Simulation summary

Sc4AlInN6 in C2/m, (010) surface, 14.0 Å thick layer
functional: DFT-r2SCAN
valence band maximum below the vacuum level: 3.49 eV

In2GaSb3 in P3m1, (11-20) surface, 9.0 Å film
functional: DFT-PBEsol
valence band maximum below the vacuum level: 4.59 eV

InGaN2, slab model of the (11-20) surface, ca. 8 Å thick, in the ordered crystal's own setting
functional: DFT-PBEsol
valence band maximum below the vacuum level: 5.44 eV

SnPb2Mg3Se6 in C2/m, (010) surface, 12.4 Å thick layer
functional: DFT-PBEsol
valence band maximum below the vacuum level: 4.29 eV

Sr2TiSnO6 in I4/m, (100) surface, 8.4 Å film
functional: DFT-PBEsol
valence band maximum below the vacuum level: 6.24 eV

InAl2BSb4 in R3m, (11-20) surface, 10.5 Å thick layer
functional: DFT-PBE
valence band maximum below the vacuum level: 4.47 eV

Sc3Al2N5 in C2/m, (100) surface, 13.9 Å film
functional: vdW-DF-C09
valence band maximum below the vacuum level: 4.54 eV

CaZn2AsSb in P3m1, (11-20) surface, 6.4 Å thick layer
functional: DFT-PBEsol
valence band maximum below the vacuum level: 4.14 eV

Si3GeSn2 in Imm2, (100) surface, d_slab = 6.2 Å, hydrogen termination
functional: DFT-PBEsol
valence band maximum below the vacuum level: 4.60 eV

Hf4Se3S5 in Cm, 2D sheet, layer number N = 1
functional: HSE06@PBE
valence band maximum below the vacuum level: 6.41 eV

Al2NP in P3m1, (11-20) surface, 5.2 Å thick layer
functional: DFT-PBEsol
valence band maximum below the vacuum level: 5.38 eV

MgZn3S2Se2 in P3m1, (11-20) surface, 10.0 Å film
functional: PBEsol+D3
valence band maximum below the vacuum level: 5.82 eV

alpha-As2Te3 in C2/m, (100) surface, 7.0 Å film
functional: HSE06@PBE
valence band maximum below the vacuum level: 5.08 eV

Bi2Sb4Se6Te3, 2D sheet
functional: HSE06@PBE
valence band maximum below the vacuum level: 5.88 eV

Ba2SnO4 (barium orthostannate), slab model of the (001) surface, film thickness ~13 Å
functional: DFT-HSE06
valence band maximum below the vacuum level: 4.76 eV

InGaAlP3 in P3m1, (11-20) surface, 7.9 Å thick layer
functional: HSE06@PBE
valence band maximum below the vacuum level: 5.91 eV

YSc4N5 in C2/m, (100) surface, 9.4 Å thick layer
functional: revPBE
valence band maximum below the vacuum level: 3.26 eV

GeSi2N4 in P21/m, (010) surface, 5.9 Å thick layer
functional: DFT-PBE
valence band maximum below the vacuum level: 6.33 eV

Al2Se3 in Cc, (010) surface, 10.0 Å film
functional: DFT-r2SCAN
valence band maximum below the vacuum level: 6.20 eV

InAl4Sb5 in R3m, (11-20) surface, 8.9 Å thick layer
functional: DFT-PBE
valence band maximum below the vacuum level: 4.80 eV

HfZr3Se8 in P-3m1, 2D sheet, 3-layer
functional: r2SCAN+rVV10
valence band maximum below the vacuum level: 5.83 eV

GaP (gallium phosphide), (110) surface, 13.6 Å thick layer
functional: DFT-r2SCAN
valence band maximum below the vacuum level: 5.54 eV
observed: ionisation energy = 5.95 eV ((110) face)

CaMg2Bi2 in P-3m1, (11-20) surface, 7.1 Å film
functional: DFT-PBE
valence band maximum below the vacuum level: 4.00 eV

rutile germania, (001) surface, 7.2 Å thick layer
functional: HSE06@PBE
valence band maximum below the vacuum level: 8.42 eV

Al5InSb6 in P31m, (10-10) surface, 13.1 Å thick layer
functional: DFT-r2SCAN
valence band maximum below the vacuum level: 5.13 eV

LiF in Fm-3m, (110) surface, 12.9 Å film
functional: rSCAN
valence band maximum below the vacuum level: 7.59 eV
observed: LiF (Fm-3m): ionisation energy = 12 eV (approximate value, top of F 2p valence band)

chalcopyrite AgGaSe2 in I-42d, (110) surface, 8.6 Å film
functional: PW91
valence band maximum below the vacuum level: 5.73 eV

Mg2ZnO3, slab model of the (001) surface, approx. thickness: 9 Å, orientation: {110} (parent cubic basis)
functional: PBE+rVV10L
valence band maximum below the vacuum level: 4.44 eV

orthorhombic tridymite (silica) in C2221, (110) surface, 4.4 Å thick layer
functional: DFT-PBEsol
valence band maximum below the vacuum level: 8.37 eV
observed: SiO2 (amorphous): ionisation energy = 9.4 eV

SnGe4Se2Te3 in Cm, (010) surface, 8.2 Å thick layer
functional: rSCAN
valence band maximum below the vacuum level: 4.83 eV

IrSbS in Pmn21, (100) surface, 3.8 Å thick layer
functional: DFT (LDA)
valence band maximum below the vacuum level: 4.94 eV

SiS2 (silicon disulfide), slab model of the (110) surface, ~10 Å thick, outermost S replaced by O
functional: DFT-PBE
valence band maximum below the vacuum level: 7.48 eV